A neutral Ga-on-Si antisite in Li2Ga2SiGe (space group P-4m2) (24-atom cell, from the pure elements) was studied in optB88-vdW (remark: doubtful: it includes the strain energy of another functional's geometry), where its defect formation energy equals -0.30 eV.

Within DFT (r2SCAN), the (110) surface of Mo6C5 (space group C2/m) (8.8 Å film) is found to have a vacuum work function of 3.98 eV.

ZnPS3 (space group C2/m) was studied in PBE+D3(BJ), where its calculated energy gap equals 2.08 eV. Measurements on ZnPS3 (C2/m) find a band gap of 3.5 eV.

the Al3PAs2 (11-20) surface (space group P3m1) (8.0 Å thick layer) was studied in DFT (r2SCAN), where its calculated lowest direct bandgap equals 1.761 eV.

Within PBEsol0, a neutral oxygen-site vacancy (site 6 of 8) in Hf2TiVO8 (space group Pm) (cell size N_atoms = 24) (remark: doubtful) is found to have a calculated widest gap in the density of states around E_F of 2.044 eV.

ordered Sn0.625Ge0.125Si0.25 (space group I-42m) was studied in GFN1-xTB (tight binding), where its cell volume per atom equals 29.1 Å3/atom.

A neutral zirconium-site vacancy (site 5 of 6) in HfZr6C2N5 (space group P1) (vs. pure elements, 28 atoms/cell) was studied in DFT-PBE, where its defect formation energy equals 4.20 eV.

The (110) surface of zinc-blende CdS (space group F-43m) (16.8 Å film) was studied in vdW-DF-cx, where its EA equals 4.79 eV. Measurements on CdS (P63mc) find an electron affinity of 4.5 eV (approximate value).

A neutral tellurium interstitial in LaGaTe3 (space group P3m1) (cell size N_atoms = 35) was studied in PBEsol0, where its calculated widest gap in the density of states around E_F equals 1.513 eV and its calculated HOMO-LUMO energy gap ΔE_HL equals 1.513 eV.

Within DFT (r2SCAN), the Ta3Cu (111) surface (space group Pm-3m) (4.6 Å thick layer) is found to have a mean density of states in a window of roughly ±0.2 eV centred on E_F of 1.300 states/eV per atom.

A (11-20)-oriented film of ordered GaAs0.5Sb0.5 (t_film ≈ 8 Å, surface ∥ parent {110}_cubic, outermost As → P) was studied in DFT-PBEsol, where its mean nearest-neighbour (NN) spacing equals 2.449 Å, its geometric thickness (center to center of the outermost atoms) equals 7.127 Å and its substituent–host NN distance in the slab equals 2.346 Å.

The (001) surface of CdSb4 (space group P21/c) (13.6 Å film) was studied in DFT-PBE, where its surface energy γ equals 0.29 J m⁻².

HfTiSi4 (space group F222) was studied in DFT-PBEsol, where its formation energy from the elements equals -0.61 eV atom⁻¹.

BNbS4 (space group I4_1/amd) was studied in DFT-PBEsol, where its cell volume per atom equals 17.0 Å3/atom.

Within hybrid DFT (HSE06), an atomically thin sheet of BN is found to have an E_vac − E_VBM of 6.57 eV.

The (11-20) surface plane of nickeline (NiAs) (space group P6_3/mmc) (3.6 Å thick layer) was studied in DFT (LDA) (remark: doubtful: it includes the strain energy of another functional's geometry), where its surface energy γ equals 1.04 J m⁻².

WV2MoO10 (space group P-4) was studied in DFT-PBEsol, where its magnetic moment per atom equals 0.09 μB/atom.

Within DFT-PBEsol, boron substituting for carbon in Ti2HfCN2 (space group I4/mmm) (sublattice concentration 1/5) is found to have a ΔE_sub of 1.19 eV.

Within DFT-PBEsol, bismuth substituting for silver in Cr2AgTe4 (space group I4_1/amd) (sublattice concentration 1/4) is found to have a ΔE_sub of 0.74 eV.

The (100) surface of GaPO4 (space group I-4) (7.5 Å film) was studied in MS2, where its EA equals 5.30 eV.

Within DFT-PBEsol, ScCo2Si2 (space group I4/mmm) is found to have a formation energy from the elements of -0.85 eV atom⁻¹.

Within PBE+D3(BJ), bismuth substituting for selenium (site 1 of 3) in NbWSSe3 (space group P3m1) (sublattice concentration 1/12) is found to have a ΔE_sub of 1.46 eV.

Within DFT-PBEsol, RhWO2S2 (space group Cmmm) is found to have a calculated energy gap of 0.00 eV.

InAlO3 (space group R32) was studied in DFT (r2SCAN), where its cell volume per atom equals 10.6 Å3/atom.

Within DFT-PBE, the (110) surface of CoNiSi2 (space group Pmm2) (8.7 Å film) is found to have a vacuum work function of 4.89 eV.

the fcc Ti (001) surface (6.2 Å thick layer) was studied in DFT-PBE, where its mean density of states in a window of roughly ±0.2 eV centred on E_F equals 2.323 states/eV per atom.

Within HSEsol, N substituting for O (next to 3 Mg and 1 Zn) in MgZnO2 (space group P3m1) (under +0.8% of biaxial strain in the (0001) plane, 16.7% N) is found to have a calculated HOMO-LUMO energy gap ΔE_HL of 1.031 eV, a total spin moment m_s of the cell of 1 Bohr magnetons and a largest atomic spin magnetic moment of 0.477 Bohr magnetons.

Within DFT-PBEsol, ferroelectric LiNbO3 (space group R3c) is found to have a formation energy from the elements of -2.65 eV atom⁻¹. Experimentally, LiNbO3 (R3c) has a formation enthalpy of -1365.2 kJ/mol (hexagonal, 298 K).

Ti3VO8 (space group Cm) was studied in SevenNet-0 (machine-learned potential), where its Hill-averaged shear modulus G_H equals 49.89 GPa, its polycrystalline Young's modulus (Hill) equals 135.9 GPa, its polycrystalline Poisson's ratio ν (Hill average) equals 0.362, its v_L (polycrystal) equals 7.946 km/s, its shear sound speed (polycrystalline) equals 3.691 km/s and its Debye characteristic temperature from elastic data equals 537.7 K.

Neutral boron on the phosphorus site in InB2P2As (space group I-4m2) (vs. pure elements, 30 atoms/cell) was studied in SevenNet-0 (machine-learned potential), where its defect formation energy equals 1.41 eV.

Within DFT-PBE, β-RuP4 is found to have a lattice constant a of 4.743 Å, a lattice parameter b of 7.198 Å, a cell parameter along the c axis of 7.578 Å, a crystal density of 4.739 g/cm³, a mean nearest-neighbour (NN) spacing of 2.225 Å and a separation of the closest pair of atoms of 2.174 Å. In the lab, it shows a = 4.713 Å (diffraction, on the paper's own axes) and a density of 4.84 g/cm³ (h (triclinic), 298 K, X-ray density).

Within PBE+D3(BJ), a sheet of SnPtS2Se2 (space group C2/m) (1 layer) is found to have an E_vac − E_VBM of 5.95 eV.